Simulation summary

Q: What does DFT (LDA) give for orthorhombic ordered Ta0.5Nb0.5WS4 (space group Pmm2)?
A: The DOS within ~0.4 eV of E_F is 0.347 states/eV per atom.

Task: estimate the rigid-ion Morse (force field) result for monoclinic LiFeTiO4 (space group C2).
Answer: V/N 10 Å^3/atom

Task: estimate the LAK result for rock-salt ScP (space group Fm-3m).
Answer: V/N 19 Å^3/atom
In the lab, it shows a volume of 18.74 Å³/atom (diffraction).

Task: estimate the DFT-PBE result for rhombohedral Mg6ZnO7 (space group R-3m) ((0001) biaxial strain, ε = +1.2%).
Answer: V/N 10 Å^3/atom

Q: What does DFT (LDA) give for hexagonal CdC6 (space group P6/mmm) (pressurized to 1.5 GPa) (remark: doubtful: the gap is so narrow that the bands may be crossed or inverted)?
A: The calculated lowest direct bandgap is 0.076 eV.

Task: estimate the HSE06@PBE result for trigonal CdZn2S3 (space group P3m1).
Answer: calculated lowest direct bandgap 2.511 eV

Q: What does PBE+D3(BJ) give for rhombohedral diantimony tritelluride (Sb2Te3) (space group R-3m) (uniaxial strain ∥ [11-20]: +1.5%)?
A: The wavenumber of the lowest-lying optical phonon at the Brillouin zone centre (negative if imaginary) is 52.09 cm^-1.

Task: estimate the DFT-PBEsol result for tetragonal ScSnSe2I (space group I-4m2).
Answer: enthalpy of formation -0.9 eV per atom

Q: What does DFT-PBEsol give for MnPtNi2 (space group Pmm2) (+2% biaxial strain in the (001) plane)?
A: The DOS within ~0.2 eV of E_F is 1.035 states/eV per atom, the Fermi-surface average of v_F is 2.466 10⁵ m/s, the degree of spin polarisation around E_F is -24.19 %, the largest single-site spin moment (m_max) is 3.539 μB, the strain-induced change in total energy is 8.240 meV per atom and the avg. in-plane stress (+ = tension) is 5.603 GPa.

Task: estimate the DFT-PBEsol result for Li2VTe2 (space group P-4m2) (on the lattice of Li2VSe2).
Answer: magnetization M 0.6 μ_B/atom

Q: What does DFT (LDA) give for monoclinic TaVSe5 (space group Pm) ((001) biaxial strain, ε = -1%) (remark: doubtful: the gap is so narrow that the bands may be inverted)?
A: The reciprocal of the direction-averaged inverse hole effective mass is 1.468 m0.

Task: estimate the MACE-MPA-0 (machine-learned potential) result for chalcopyrite CGSe ([110] axis strained by +1%, remaining dimensions unchanged) (remark: without LO-TO splitting).
Answer: highest-frequency Γ mode without LO–TO splitting 219 cm^-1
Experiment gives unstrained CuGaSe2 (chalcopyrite, I-42d) a highest zone-centre phonon of 273 cm⁻¹ (single crystal, E mode, Raman).

Q: What does CHGNet 0.3.0 (machine-learned potential) give for hexagonal ordered Fe2Si0.25Ge0.75 (space group P-6m2) (pressurized to 2.5 GPa)?
A: The V/N is 12 Å^3/atom.

Task: estimate the DFT-PBEsol result for ScInN2 (space group C2/m) (+0.8% biaxial strain in the (001) plane).
Answer: V/N 12 Å^3/atom

Q: What does TPSS give for monoclinic ordered NbAs0.5P0.5 (space group Cm) (uniaxial strain ∥ [100]: -4.5%)?
A: The DOS within ~0.4 eV of E_F is 0.249 states/eV per atom.

Q: What does PW91 give for tetragonal titanium disulphide (TiS2) (space group P42/nmc) (pressurized to 4 GPa)?
A: The DOS at E_F is 0.025 states/eV per atom.